Task: estimate the evGW0@r2SCAN result for the silver phosphide AgP2 (P21/c, #14) (ε_biax = +2% in the (100) plane).
Answer: calculated Eg 1.3 eV

Task: estimate the r2SCAN0 result for NaPt2Se3 (R-3m).
Answer: calculated Eg 2.2 eV

Q: What does PBEsol+SOC give for ordered Mg0.25Cd0.75S0.25Te0.75 (Amm2, #38)?
A: The calculated Eg is 0.3 eV.

Q: What does v2-sregTM give for BaSrGeSe4 (Pm, #6)?
A: The calculated Eg is 1.7 eV.

Task: estimate the HSE06 result for Si3C (P-4m2, #115) (ε_biax = +1.6% in the (001) plane).
Answer: calculated Eg 0.0 eV

Q: What does HISS give for SrCoS2O8 (C2/m) (on the lattice of BaCoS2O8)?
A: The calculated Eg is 6.5 eV.

Task: estimate the LDA result for the titanium tin oxide TiSnO4 (I41/amd, #141) (keeping the HfSnO4 lattice).
Answer: calculated Eg 2.5 eV

When unstrained LuPO4 (I41/amd) is measured, the band gap is 8.27 eV (approximate value).
Task: estimate the PBEsol result for zircon-type LuPO4 (+1.5% uniaxial deformation along [001]).
Answer: calculated Eg 5.9 eV

Q: What does HSE06 give for the Ag-Pd compound Ag5Pd (P-62m, #189) (keeping the Ag5In lattice)?
A: The calculated Eg is 0.0 eV.

Q: What does r²SCAN give for the Hf-Ru-Rh-Ga compound HfRuRhGa (F-43m, #216) (ε_biax = +3% in the (001) plane)?
A: The calculated Eg is 0.0 eV.

Experiment gives unstrained MgWO4 (wolframite, monoclinic, P2/c) a band gap of 4.06 eV.
Task: estimate the optB88-vdW result for huanzalaite (MgWO4) (shear strain of +1.12% between the [100] and [010] directions).
Answer: calculated Eg 3.5 eV

In experiments on MgO (rock-salt, Fm-3m), the band gap is 8.0 eV (approximate value).
Task: estimate the HSE06 result for the magnesium oxide MgO (Pm-3m, #221).
Answer: calculated Eg 4.3 eV

When unstrained Mg2Si (cubic, Fm-3m) is measured, the band gap is 0.77 eV.
Task: estimate the rSCAN result for antifluorite Mg2Si (ε_biax = +2% in the (111) plane).
Answer: calculated Eg 0.3 eV

Task: estimate the r2SCAN+SOC result for the Co-Fe compound Co2Fe3 (C2/m, #12) (ε_biax = +2.4% in the (001) plane).
Answer: calculated Eg 0.0 eV

As measured, BaS2 (C2/c) has a band gap of 2.72 eV (nanostructure, diffuse reflectance).
Task: estimate the PBEsol result for the barium sulfide BaS2 (I4/mcm, #140).
Answer: calculated Eg 1.2 eV

Q: What does rSCAN give for the sodium lithium tantalum sulfide Na2LiTaS4 (P-42m, #111)?
A: The calculated Eg is 3.5 eV.

Q: What does HSE06 give for the lithium iridium sulfide LiIrS2 (P-3m1, #164)?
A: The calculated Eg is 2.2 eV.

Q: What does rVV10 give for SnTiS2Se2 (P3m1, #156) (2 GPa)?
A: The calculated Eg is 0.0 eV.

Q: What does N12-SX give for NbMoSeTe3 (P3m1)?
A: The calculated Eg is 0.0 eV.

Q: What does vdW-DF-cx give for B5N2P2As (I-4m2) (-2% uniaxial strain along [001])?
A: The calculated Eg is 0.3 eV.

Q: What does r2SCAN0 give for ordered Cd0.4Mg0.6S0.2Te0.8 (R3m, #160)?
A: The calculated Eg is 2.5 eV.

Measurements on unstrained BaMoO4 (scheelite, I41/a) find an optical gap of 4.5 eV (powder, ball-milled 5 h at 500 rpm, crystallite size 24 nm, UV-Vis absorption).
Q: What does DD-r2SCANH give for scheelite-type BaMoO4 (under uniaxial strain of +2.4% in the [100] direction, other dimensions fixed)?
A: The calculated Eg is 7.0 eV.

Task: estimate the PBEsol result for the barium aluminum silver germanide BaAlAgGe2 (I-4m2, #119).
Answer: calculated Eg 0.0 eV

Q: What does BLYP give for the cobalt platinum silicide CoPtSi4 (P4/mmm, #123) (3 GPa)?
A: The calculated Eg is 0.0 eV.